Simulation summary

Formula; Space group; measured; Method; Volume [Å^3/atom]
SnSi3; Pmma; -; PBE; 24
PbBeAs2; R3m; -; PBEsol; 23
Bi3Ag4Li8Sb; P-43m; -; PBEsol; 19
Hf2TiN2; P2/m; -; PET-MAD-S 1.6 (machine-learned potential); 13
CdZnTe2; Pm; -; bond-order (force field); 31
Sn2SiGeO8; Immm; -; rigid-ion Morse (force field); 10
magnesium metagermanate ilmenite; -; volume 9.67 Å³/atom (diffraction); LDA; 10
WSSe; P-3m1; -; LDA; 18
Sn3Pb3Ca2; P-4m2; -; PBE; 29
Si3CGe2; I-4m2; -; PBEsol; 17
Cs4SnGeICl11; Cm; -; r2SCAN; 33
CoFeP; Pnma; -; SevenNet-l3i5 (machine-learned potential); 11
titanium; Fm-3m; Ti (P63/mmc): volume 17.66 Å³/atom (diffraction); PBE; 17
AlKTe2; I4/mcm; -; PET-OMAD-S (machine-learned potential); 31
Mg3Hg3Se4S2; Cm; -; PBEsol; 26
SnSiO4; Cmmm; -; r2SCAN; 10